First-principles data

## tetragonal tungsten silicide (I4/mmm), uniaxial strain ∥ [001]: -2%
PET-OMat-S (machine-learned potential) results
lowest optical phonon frequency at Γ (imaginary shown as negative): 255.8 1/cm

## NaAlMo2O8 (P2), on the lattice of AgAlMo2O8
HSE06@PBE results
calculated bandgap: 4.0 eV
experiment: unstrained NaAlMo2O8 (monoclinic, C2/c): optical gap 4.5 eV (ceramic, diffuse reflectance)

## hexagonal TiGeC$_{2}$ (P6$_{3}$mc), (0001) biaxial strain, ε = +1.6%
DFT-LDA results
strain component in the direction normal to (0001): -0.887 %

## cubic AuAl$_{5}$S$_{8}$ (F-43m)
PET-OMat-S+D3(BJ) (machine-learned potential) results
V/N: 18 Å3/atom

## trigonal ordered WSe$_{0.25}$Te$_{1.75}$ (P3m1), uniaxial strain ∥ [1-100]: -1%
rev-vdW-DF2 results
remark: doubtful
m$_{e}$*: 0.46 m_0

## Co2NiSn2S2 (C2/m)
MACE-MPA-0 (machine-learned potential) results
V/N: 16 Å3/atom

## tetragonal LaBiFe$_{2}$O$_{6}$ (P4/mmm)
DFT (PBE) results
calculated bandgap: 0.0 eV
experiment: LaBiFe2O6 (orthorhombic perovskite, Pnma): band gap 2.17 eV (ceramic, UV-Vis-NIR diffuse reflectance)

## rhombohedral Ge$_{6}$SiC$_{3}$ (R3m)
vdW-DF2 results
DOS within ~0.2 eV of E$_{F}$: 0.358 states/eV per atom

## In4Al2P3As3 (Pmm2), -3% biaxial strain in the (001) plane, other dimensions held
DFT (PBEsol) results
strain energy per atom: 22.56 meV per atom
average in-plane stress (σ$_{xx}$ + σ$_{yy}$)/2 (tensile > 0): -5.134 GPa

## monoclinic PbSi$_{2}$N$_{4}$ (Cc)
PBE+D3(BJ) results
remark: doubtful: it includes the strain energy of another functional's geometry
formation enthalpy: -0.2 eV per atom

## orthorhombic Cd$_{2}$HgS$_{2}$Se (Imm2)
DFT (PBE) results
lowest optical phonon frequency at Γ (imaginary shown as negative): 30.89 1/cm

## hexagonal Mn$_{3}$Fe$_{3}$Sn$_{2}$ (P-6m2)
AM05 results
net magnetization: 1.5 μ_B/atom